DFT results

G0W0 with the Bethe-Salpeter equation (from r²SCAN) run on C15H14ON2 (space group P-1) finished: theoretical E_g^opt (G0W0+BSE) = 4.77 eV, G0W0-BSE energy of the first direct exciton = 4.77 eV, theoretical exciton binding energy E_b accounted for in the optical band gap = 1.64 eV, binding energy of the lowest-lying singlet exciton with one-shot GW energies = 1.64 eV
G0W0 with the Bethe-Salpeter equation (from r²SCAN) run on C14H7O3N2Cl2F (space group P-1) finished: theoretical E_g^opt (G0W0+BSE) = 2.81 eV, G0W0-BSE energy of the first direct exciton = 2.82 eV, theoretical exciton binding energy E_b accounted for in the optical band gap = 1.84 eV, binding energy of the lowest-lying singlet exciton with one-shot GW energies = 1.84 eV
G0W0 with the Wannier-Mott model (from r²SCAN) run on CdHfO3 (space group Pnma) (remark: with the binding by the Wannier-Mott model) finished: theoretical E_g^opt (G0W0+BSE) = 4.12 eV, G0W0-BSE energy of the first direct exciton = 4.12 eV
G0W0 with the Wannier-Mott model (from r²SCAN) run on LiBC (space group P6_3/mmc) (remark: estimated for the indirect exciton, with the direct one at 2.05 eV, and with the binding by the Wannier-Mott model) finished: theoretical E_g^opt (G0W0+BSE) = 1.71 eV
G0W0 with the Bethe-Salpeter equation (from r²SCAN) run on scheelite-type HfGeO4 (remark: estimated for the indirect exciton, with the direct one at 6.42 eV) finished: theoretical E_g^opt (G0W0+BSE) = 6.31 eV
G0W0 with the Bethe-Salpeter equation (from r²SCAN) run on Li6Si2O7 (space group P-42_1m) (remark: estimated for the indirect exciton, with the direct one at 7.31 eV) finished: theoretical E_g^opt (G0W0+BSE) = 7.12 eV
G0W0 with the Bethe-Salpeter equation (from r²SCAN) run on scheelite-type BaMoO4 (space group I41/a) finished: theoretical E_g^opt (G0W0+BSE) = 4.52 eV, G0W0-BSE energy of the first direct exciton = 4.52 eV, theoretical exciton binding energy E_b accounted for in the optical band gap = 2.08 eV; vs measured: band gap = 4.43 eV (Urbach fit of absorption edge)
G0W0 with the Wannier-Mott model (from r²SCAN) run on AgAlGeSe4 (space group I-4) (remark: estimated for the indirect exciton, with the direct one at 2.74 eV, and with the binding by the Wannier-Mott model) finished: theoretical E_g^opt (G0W0+BSE) = 2.58 eV; vs measured: AgAlGeSe4 (phase not stated): band gap = 2.02 eV
G0W0 with the Wannier-Mott model (from r²SCAN) run on Al4SiC4 (space group Pnma) (remark: with the binding by the Wannier-Mott model) finished: theoretical E_g^opt (G0W0+BSE) = 2.26 eV, G0W0-BSE energy of the first direct exciton = 2.29 eV; vs measured: Al4SiC4 (hexagonal wurtzite-type Al4SiC4, P63mc): band gap = 2.5 eV (phase modulated spectroscopic ellipsometry)
G0W0 with the Wannier-Mott model (from r²SCAN) run on Mg2GaSbN4 (space group Pc) (remark: with the binding by the Wannier-Mott model) finished: theoretical E_g^opt (G0W0+BSE) = 3.18 eV, G0W0-BSE energy of the first direct exciton = 3.18 eV
G0W0 with the Bethe-Salpeter equation (from r²SCAN) run on HfZrO4 (space group P2_1) (remark: estimated for the indirect exciton, with the direct one at 5.67 eV) finished: theoretical E_g^opt (G0W0+BSE) = 5.47 eV
G0W0 with the Wannier-Mott model (from r²SCAN) run on Mg2ZnTe3 (space group Cc) (remark: with the binding by the Wannier-Mott model) finished: theoretical E_g^opt (G0W0+BSE) = 3.48 eV, G0W0-BSE energy of the first direct exciton = 3.48 eV